At the PET-OMat-S (machine-learned potential) level, B2 CoGa [Pm-3m] shows a volume of 12.0 Å³ per atom. Experiment gives it a volume of 11.98 Å³/atom (diffraction).
According to optPBE-vdW, cubic GaCuPdIr [F-43m] (remark: without LO-TO splitting) has a highest zone-center phonon frequency of 199 cm⁻¹.
According to r2SCAN meta-GGA, cubic PdNi3Si8 [Pm-3m] has a density of states within about 0.4 eV of the Fermi level of 0.261 states/eV per atom and an energy of mixing from NiSi2 and PdSi2 in the Fm-3m structure of 17.46 meV/atom.
According to r2SCAN+D3(BJ), triclinic VN2F4 [P-1] (remark: without LO-TO splitting) has a highest zone-center phonon frequency of 2420 cm⁻¹.
At the optPBE-vdW level, C54 TiSi2 [Fddd] shows a computed band gap of 0.00 eV. In experiments on it, the band gap is 0 eV (face-centred orthorhombic, a metal, no gap).
According to r2SCAN meta-GGA, orthorhombic AlHBr [Immm] (remark: doubtful: it relaxed to a cell whose proportions differ from the given one's by over 8%) has a lowest optical phonon at the zone centre (negative if imaginary) of -146.9 cm⁻¹, a mean electronic relative permittivity of 4.661 and a long-wavelength refractive index (mean over directions) of 2.159.
At the DD-RSH-CAM level, monoclinic ZrRb2F4Cl2 [C2/m] (using the Rb2TiF4Cl2 cell parameters) shows a computed smallest direct gap of 9.377 eV.
At the HSE06 hybrid DFT level, rhombohedral ZnHg2Cd2Se5 [R3m] shows a computed band gap of 0.62 eV.
At the BLYP level, monoclinic Ag4SiGeO6 [Cm] shows a density of states within about 0.4 eV of the Fermi level of 0.289 states/eV per atom.
At the vdW-DF3-opt1 level, trigonal Hf5S2Se6Te2 [P3m1] shows a formation energy of -1.32 eV per atom.
At the r2SCAN meta-GGA level, monoclinic Ga3AlHg2Se4 [Cm] shows a hole mass (harmonic mean over directions) of 0.445 m_e, a highest zone-centre vibration of the computed cell of 401.4 cm⁻¹ and an energy of mixing from HgGa2Se2 and HgAl2Se2 in the C2/m structure of -6.222 meV/atom.
According to HSE12, trigonal AlAgS2 [P3m1] (-2.4% equibiaxial strain in (11-20), other strain components zero) has a computed band gap of 3.13 eV. In the lab, unstrained AlAgS2 (I-42d) shows a band gap of 3.13 eV (single crystal, room-temperature gap).
At the DFT (PBEsol) level, monoclinic Pb5Si3 [Cm] (remark: without LO-TO splitting) shows a highest zone-center phonon frequency of 288 cm⁻¹.
At the DFT (PBEsol) level, rhombohedral AlIn3ScN5 [R3m] (under uniaxial strain of +3% in the [1-100] direction) (remark: without LO-TO splitting) shows a highest zone-center phonon frequency of 717 cm⁻¹.
At the r2SCAN meta-GGA level, tetragonal Zn2AgAu3 [P4/mmm] shows a density of states within about 0.4 eV of the Fermi level of 0.243 states/eV per atom.
At the SevenNet-0 (machine-learned potential) level, CsLiS2 [Imm2] shows a bulk modulus of 11 GPa.
According to r2SCAN meta-GGA, cubic ZrMgF6 has a formation energy of -3.97 eV per atom.
At the HSE06 hybrid DFT level, rhombohedral CuRb5SbAs [R3m] (using the Cs5CuSbAs cell parameters) shows a computed smallest direct gap of 0.898 eV.
At the SevenNet-l3i5 (machine-learned potential) level, hexagonal GaGe5 [P-6m2] (remark: without LO-TO splitting) shows a highest zone-center phonon frequency of 97 cm⁻¹.
According to rVV10, Al4SeS3 [Cm] has a lowest optical phonon at the zone centre (negative if imaginary) of 78.36 cm⁻¹.
According to DFT (PBEsol), tetragonal GaPt2TiSr [I-4m2] ((001) biaxial strain, ε = -0.5%) has a density of states within about 0.2 eV of the Fermi level of 0.983 states/eV per atom, an energy relative to the unstrained cell of 0.305 meV/atom and a mean in-plane stress, positive in tension of -0.623 GPa.
At the DFT (PBEsol) level, cubic In2Ni6C [Fm-3m] shows a lowest optical phonon at the zone centre (negative if imaginary) of 93.78 cm⁻¹, an electron-phonon coupling constant λ of 0.255 and an electrons' mean free path at 300 K of 6.329 nm.
According to r2SCAN meta-GGA, RhCu2Ag2 [C2/m] has a mean distance from Cu to its 12 nearest neighbours of 2.721 Å and a mean distance from Ag to its 12 nearest neighbours of 2.739 Å.
According to HSE06 hybrid DFT, BaZrAs2O8 [P-3] (remark: doubtful: two programs disagree under PBEsol) has a lattice constant c of 7.633 Å.